[r²SCAN+rVV10] Cu3AsS4 in I-42m: cell volume per atom = 17.9 Å^3/atom; vs experimental value: Cu3AsS4 (Pmn21): volume 18.27 Å³/atom (diffraction)
[r2SCAN meta-GGA] monoclinic Mn₅O₈ in #12 (remark: without scattering by spins): κ_ph,a (300 K, r2SCAN BTE) = 9.55 W/(m K), component of the lattice thermal conductivity tensor along b at 300 K (DFT-r2SCAN, BTE) = 14.14 W/(m K), c-axis lattice thermal conductivity at 300 K from the Boltzmann transport equation with r2SCAN = 14.65 W/(m K), κ_L (avg., isotopically pure, 300 K, r2SCAN-BTE) = 12.42 W/(m K), r2SCAN Boltzmann-transport lattice thermal conductivity κ_l along the best-conducting direction at 300 K = 14.73 W/(m K)
[r2SCAN meta-GGA] Sc4O4TeS2 in Amm2, (001) surface (remark: may be polar): surface energy γ = 0.89 J/m²
[r²SCAN+rVV10] antiperovskite La3InN in Pm-3m: magnetic moment = 0.00 Bohr magnetons per atom
[r2SCAN meta-GGA] orthorhombic Ca₂Ru₃Ir₂B₄ in #69: mass density = 8.87 g/cm³, energy relative to the most stable decomposition products = 66 meV per atom, cohesive energy = 6.12 eV atom⁻¹, D(E_F) = 0.55 per eV per atom
[r2SCAN meta-GGA] orthorhombic CrAlB in #63: theoretical E_gap = 0.00 eV
[r2SCAN meta-GGA] trigonal MgZn₂N₂ in #164, (0001) face: E_vac − E_VBM = 3.58 eV
[r2SCAN meta-GGA] triclinic Mn₃PaO₆ in #1: cell volume per atom = 12.2 Å^3/atom
[r2SCAN meta-GGA] triclinic Cr₆O₁₁ in #2, (010) face: work function φ = 5.38 eV
[r2SCAN meta-GGA] SmAgAs2 in Pnma, (401) surface: work function φ = 4.15 eV
[r2SCAN meta-GGA] hexagonal Hf₆NiTe₂ in #189, (213̄0) face, spin polarization neglected: surface energy γ = 1.51 J/m²
[r2SCAN meta-GGA] monoclinic CrTiVSe₄ in #8: bulk modulus B_0 = 65 GPa
[r2SCAN meta-GGA] C14 Laves phase ThMn2 in P63/mmc: formation energy per atom = -0.02 eV atom⁻¹
[Boltzmann equation in r²SCAN+U] orthorhombic SrCu₂O₃ in #65: relative contribution of phonon coherences to the lattice thermal conductivity at 300 K (BTE, r2SCAN+U) = 3.57 %, average phonon linewidth-to-frequency ratio at 300 K from the Boltzmann transport equation with r2SCAN+U = 2.31 %
[r²SCAN, from the optical spectrum] monoclinic Ti₃BiTe in #11: intraband plasma frequency = 1.41 eV
[r²SCAN+U] rhombohedral La₂ZnNiO₆ in #148: mass density = 7.19 g/cm³, energy relative to the most stable decomposition products = 2 meV per atom